{"compound": "TiPtAl2", "space_group": "#123", "system": "on the lattice of TiCuAl2", "method": "r2SCAN", "computed band gap [eV]": 0.0}
{"compound": "gallium(III) antimonide (GaSb)", "space_group": "#166", "system": "-2% uniaxial strain along [0001]", "method": "HSE12s", "computed band gap [eV]": 0.5, "experiment": "unstrained GaSb (F-43m): band gap = 0.73 eV (298 K)"}
{"compound": "Mn2CoGa", "space_group": "#216", "system": "+1.2% biaxial strain in the (001) plane", "method": "mBEEF", "computed band gap [eV]": 0.0, "experiment": "unstrained Mn2CoGa (F-43m): band gap = 0 eV (metallic, no gap)"}
{"compound": "BaScTe3", "space_group": "#12", "method": "HSE06", "computed band gap [eV]": 1.5}
{"compound": "Rh6AsP3", "space_group": "Fmm2", "method": "PBEsol", "computed band gap [eV]": 0.0}
{"compound": "AlBNP", "space_group": "#156", "system": "at 10 GPa", "method": "LDA", "computed band gap [eV]": 0.9}
{"compound": "O1-nickel(IV) oxide", "space_group": "#164", "system": "+2.4% shear strain between [1-100] and [0001]", "method": "rSCAN", "computed band gap [eV]": 1.3}
{"compound": "Hf3NbCN3", "space_group": "#47", "system": "on the lattice of Hf3ZrCN3", "method": "AM05", "computed band gap [eV]": 0.0}
{"compound": "CdHg2ZnTe4", "space_group": "#156", "method": "r2SCAN", "computed band gap [eV]": 0.2}
{"compound": "Mg6GaAl", "space_group": "#123", "method": "M06-SX", "computed band gap [eV]": 0.0}
{"compound": "η-trimanganese dinitride", "method": "PBEsol", "computed band gap [eV]": 0.0}
{"compound": "Mo5Ge2Si3", "space_group": "P4/mmm", "method": "HSE06", "computed band gap [eV]": 0.0}
{"compound": "TaNb3CN", "space_group": "Cm", "system": "on the lattice of TaMo3CN", "method": "HSEsol+SOC", "computed band gap [eV]": 0.0}
{"compound": "Ru7Cu", "space_group": "#225", "method": "HSE06", "computed band gap [eV]": 0.0}
{"compound": "ScRh2NiB", "space_group": "#123", "system": "+1.5% biaxial strain in the (110) plane", "method": "HSE06", "computed band gap [eV]": 0.0}
{"compound": "Na2Li2ZrO4", "space_group": "#12", "method": "RS-DDH+SOC", "computed band gap [eV]": 6.4}
{"compound": "In5Al2P4As3", "space_group": "#160", "system": "+2.4% biaxial strain in the (0001) plane", "method": "PBEsol", "computed band gap [eV]": 0.4}
{"compound": "In4Se3S", "space_group": "R3m", "method": "r²SCAN+D3(BJ)", "computed band gap [eV]": 0.9}
{"compound": "Hg4SiGe3", "space_group": "#25", "method": "HSE06", "computed band gap [eV]": 0.0}
{"compound": "LiMgVO4", "space_group": "Cmcm", "method": "SCAN", "computed band gap [eV]": 3.7, "experiment": "band gap = 3.43 eV (powder, UV-Vis diffuse reflectance)"}
{"compound": "CaGeP2", "space_group": "#122", "method": "r²SCAN-L", "computed band gap [eV]": 1.0}
{"compound": "ZnZr2N", "space_group": "R3m", "system": "on the lattice of MgZr2N", "method": "optB86b-vdW", "computed band gap [eV]": 0.0}
{"compound": "Ti4AuZn", "space_group": "#123", "system": "on the lattice of Ti4NiZn", "method": "LDA", "computed band gap [eV]": 0.0}
{"compound": "Zn4InGaO7", "space_group": "P63/mmc", "system": "-3.6% biaxial strain in the (11-20) plane, other dimensions held", "method": "PBEsol", "computed band gap [eV]": 1.1, "experiment": "Zn4InGaO7 (amorphous): optical gap = 2.85 eV (298 K, nominal target composition, film Zn content differs, Tauc plot)"}
{"compound": "InAlN2", "space_group": "#156", "system": "-1% biaxial strain in the (11-20) plane", "method": "TPSS", "computed band gap [eV]": 0.9, "experiment": "Al0.5In0.5N (alloy, wurtzite, P63mc): optical gap = 2.56 eV (film, sputtered on sapphire, degenerate n-type 10^20-10^21 cm-3, Burstein-Moss shifted)"}
{"compound": "IrN2", "space_group": "P21/c", "system": "-2.4% biaxial strain in the (010) plane", "method": "HISS", "computed band gap [eV]": 1.9}
{"compound": "ZrTi", "space_group": "#187", "system": "1 + 1 superlattice", "method": "HSE12", "computed band gap [eV]": 0.0}
{"compound": "SrAg2Al", "space_group": "#160", "method": "HSE06", "computed band gap [eV]": 0.0}
{"compound": "V3Ni2", "space_group": "#139", "system": "+2% uniaxial strain along [001], other dimensions held", "method": "BLYP", "computed band gap [eV]": 0.0}
{"compound": "HfNb2WP4", "space_group": "#25", "method": "HSE06", "computed band gap [eV]": 0.0}
{"compound": "V3W5", "space_group": "#229", "system": "+0.75% biaxial strain in the (110) plane", "method": "HSE06", "computed band gap [eV]": 0.0}
{"compound": "IrPdO4", "space_group": "#65", "system": "+2.25% biaxial strain in the (001) plane", "method": "M06-SX", "computed band gap [eV]": 0.0}